Relaxed structures from a DFT study of SiGe (F-43m) with V on 1.56% of the Ge sites (3.7×10²⁰ cm⁻³); ordered alloy, periodic array of neutral dopants, at the undoped r2SCAN lattice

They can include metastable forms, forms that only their symmetry keeps from distorting, and reference structures, such as a clean host or a free molecule. Many lattices were held, and may come from another functional.

A doped cell (63 Ge, 64 Si and 1 V atoms, net moment 2.5 μB), relaxed in r2SCAN on the undoped crystal's lattice:
128
Lattice="0 11.0936 11.0936 11.0936 0 11.0936 11.0936 11.0936 0" pbc="T T T"
V 0 0 0
Ge 2.778 2.778 0.01
Ge 5.547 5.547 0.002
Ge 8.315 8.315 0.01
Si 1.404 1.404 1.404
Si 4.165 4.165 1.381
Si 6.928 6.928 1.381
Si 9.689 9.689 1.404
Ge 2.778 0.01 2.778
Ge 0.01 2.778 2.778
Ge 5.544 2.773 2.773
Ge 2.773 5.544 2.773
Ge 8.321 5.55 2.773
Ge 5.55 8.321 2.773
Ge 11.084 8.315 2.778
Ge 8.315 11.084 2.778
Si 4.165 1.381 4.165
Si 1.381 4.165 4.165
Si 6.935 4.159 4.159
Si 4.159 6.935 4.159
Si 9.712 6.928 4.165
Si 6.928 9.712 4.165
Si 12.481 9.706 4.154
Si 9.706 12.481 4.154
Ge 5.547 0.002 5.547
Ge 2.773 2.773 5.544
Ge 8.321 2.773 5.55
Ge 0.002 5.547 5.547
Ge 5.547 5.547 5.547
Ge 11.092 5.547 5.547
Ge 2.773 8.321 5.55
Ge 8.321 8.321 5.544
Ge 13.864 8.323 5.545
Ge 5.547 11.092 5.547
Ge 11.094 11.094 5.541
Ge 8.323 13.864 5.545
Si 6.928 1.381 6.928
Si 4.159 4.159 6.935
Si 9.712 4.165 6.928
Si 1.381 6.928 6.928
Si 6.935 6.935 6.935
Si 12.482 6.932 6.932
Si 4.165 9.712 6.928
Si 9.708 9.708 6.932
Si 15.255 9.706 6.932
Si 6.932 12.482 6.932
Si 12.479 12.479 6.932
Si 9.706 15.255 6.932
Ge 8.315 0.01 8.315
Ge 5.55 2.773 8.321
Ge 11.084 2.778 8.315
Ge 2.773 5.55 8.321
Ge 8.321 5.544 8.321
Ge 13.864 5.545 8.323
Ge 0.01 8.315 8.315
Ge 5.544 8.321 8.321
Ge 11.094 8.319 8.319
Ge 16.642 8.323 8.323
Ge 2.778 11.084 8.315
Ge 8.319 11.094 8.319
Ge 13.868 11.094 8.319
Ge 5.545 13.864 8.323
Ge 11.094 13.868 8.319
Ge 8.323 16.642 8.323
Si 9.689 1.404 9.689
Si 6.928 4.165 9.712
Si 12.481 4.154 9.706
Si 4.165 6.928 9.712
Si 9.708 6.932 9.708
Si 15.255 6.932 9.706
Si 1.404 9.689 9.689
Si 6.932 9.708 9.708
Si 12.481 9.706 9.706
Si 18.033 9.706 9.706
Si 4.154 12.481 9.706
Si 9.706 12.481 9.706
Si 15.255 12.479 9.708
Si 6.932 15.255 9.706
Si 12.479 15.255 9.708
Si 9.706 18.033 9.706
Ge 8.315 2.778 11.084
Ge 5.547 5.547 11.092
Ge 11.094 5.541 11.094
Ge 2.778 8.315 11.084
Ge 8.319 8.319 11.094
Ge 13.868 8.319 11.094
Ge 5.541 11.094 11.094
Ge 11.094 11.094 11.094
Ge 16.646 11.094 11.094
Ge 8.319 13.868 11.094
Ge 13.868 13.868 11.094
Ge 11.094 16.646 11.094
Si 9.706 4.154 12.481
Si 6.932 6.932 12.482
Si 12.479 6.932 12.479
Si 4.154 9.706 12.481
Si 9.706 9.706 12.481
Si 15.255 9.708 12.479
Si 6.932 12.479 12.479
Si 12.481 12.481 12.481
Si 18.033 12.481 12.481
Si 9.708 15.255 12.479
Si 15.255 15.255 12.482
Si 12.481 18.033 12.481
Ge 8.323 5.545 13.864
Ge 5.545 8.323 13.864
Ge 11.094 8.319 13.868
Ge 8.319 11.094 13.868
Ge 13.868 11.094 13.868
Ge 11.094 13.868 13.868
Ge 16.642 13.864 13.864
Ge 13.864 16.642 13.864
Si 9.706 6.932 15.255
Si 6.932 9.706 15.255
Si 12.479 9.708 15.255
Si 9.708 12.479 15.255
Si 15.255 12.482 15.255
Si 12.482 15.255 15.255
Si 18.028 15.253 15.253
Si 15.253 18.028 15.253
Ge 8.323 8.323 16.642
Ge 11.094 11.094 16.646
Ge 13.864 13.864 16.642
Ge 16.64 16.64 16.64
Si 9.706 9.706 18.033
Si 12.481 12.481 18.033
Si 15.253 15.253 18.028
Si 18.028 18.028 18.028
